| Crystal | Space group | Theory | Theoretical band gap [eV] | expt. |
|---|---|---|---|---|
| trigonal Y<sub>4</sub>N<sub>2</sub>S<sub>3</sub> | P-3m1, No. 164 | HSE06 hybrid DFT | 2.37 | - |
| orthorhombic MgSe<sub>2</sub> | Pnnm, No. 58 | HSE06 hybrid DFT | 2.02 | - |
| cubic SrSnO3 | Pm-3m | DD-r2SCANH with spin-orbit coupling | 4.55 | SrSnO3 (orthorhombic, Pnma): optical gap 3.88 eV (powder, UV-Vis reflectance) |
| monoclinic AuKI<sub>3</sub> | C2/m, No. 12 | r2SCAN+rVV10 | 0.71 | - |
| tetragonal Bi<sub>2</sub>Ag | I4/mcm, No. 140 | r2SCAN meta-GGA | 0.00 | Bi2Ag (phase not stated): band gap 0 eV (a metal, no gap) |
| tetragonal BaO<sub>2</sub> | - | DD-r2SCANH with spin-orbit coupling | 5.27 | - |
| CrB-type VB | Cmcm, No. 63 | DFT (PBE) | 0.00 | band gap 0 eV (metallic, no gap) |
| orthorhombic CoSBr | Pmmn, No. 59 | r2SCAN+rVV10 | 0.14 | - |
| cubic RhLi<sub>2</sub>Ge | Fm-3m, No. 225 | r2SCAN meta-GGA | 0.00 | - |
| tetragonal BiSrO<sub>2</sub>I | I4mm, No. 107 | HSE06 hybrid DFT | 2.89 | - |
| Pd2Hg | I4/mmm | r2SCAN+rVV10 | 0.00 | - |
| Li2Th(CN2)3 | P3112 | HSE06 hybrid DFT | 4.83 | - |
| orthorhombic SrNaSb | Pnma, No. 62 | r2SCAN+rVV10 | 1.52 | - |
| monoclinic Cu<sub>3</sub>KTe<sub>2</sub> | C2/m, No. 12 | DD-r2SCANH with spin-orbit coupling | 1.20 | - |
| YAcO2Te | Cmcm | HSE06 hybrid DFT | 2.66 | - |
| monoclinic ScOF | - | HSE06 hybrid DFT | 6.40 | - |
| orthorhombic HgCl<sub>2</sub> | Pnma, No. 62 | HSE06 hybrid DFT | 4.17 | band gap 4.4 eV |
| rhombohedral Pb<sub>3</sub>Se<sub>2</sub>Br<sub>2</sub> | R-3m, No. 166 | DD-r2SCANH with spin-orbit coupling | 1.04 | Pb3Se2Br2 (cubic): band gap 1.48 eV |
| cubic Be<sub>2</sub>Rh | Fd-3m, No. 227 | DFT (PBEsol) | 0.00 | Be2Rh (phase not stated): band gap 0 eV (a metal, no gap) |
| trigonal Nb<sub>2</sub>Cd<sub>2</sub>Mg<sub>2</sub>O<sub>9</sub> | P-3c1, No. 165 | HSE06 hybrid DFT | 3.92 | - |
| rhombohedral TiThBa<sub>2</sub>O<sub>6</sub> | R-3, No. 148 | HSE06 hybrid DFT | 4.46 | - |
| tetragonal AgPdLi<sub>2</sub> | I4/mmm, No. 139 | DFT (PBE) | 0.00 | - |
| tetragonal FeSe | P4/nmm, No. 129 | HSE06 hybrid DFT | 1.65 | - |
| RbH | Cmcm | DD-RSH-CAM with spin-orbit coupling | 5.28 | RbH (Fm-3m): optical gap 4.91 eV (at an unstated temperature, by optical transmission) |
| KIn(OH)4 | C2 | HSE06 hybrid DFT | 5.03 | - |
| tetragonal MoCaTeO<sub>6</sub> | P-42<sub>1</sub>m, No. 113 | DD-r2SCANH with spin-orbit coupling | 5.23 | - |
| orthorhombic GaTeCl | Pnma, No. 62 | r2SCAN+rVV10 | 2.57 | - |
| hexagonal AlB<sub>4</sub>O<sub>6</sub>N | P6<sub>3</sub>mc, No. 186 | HSE06 hybrid DFT | 9.66 | - |
| Na2Pb2O3 | C2/c | G0W0 with spin-orbit coupling | 3.89 | - |
| ScTaTcIr | Pmma | r2SCAN meta-GGA | 0.00 | - |
| TlPd2Se3 | R-3m | HSE06 hybrid DFT | 0.89 | - |
| stannite ZnAg<sub>2</sub>GeS<sub>4</sub> | - | HSE06 hybrid DFT | 1.72 | band gap 2.5 eV (tetragonal) |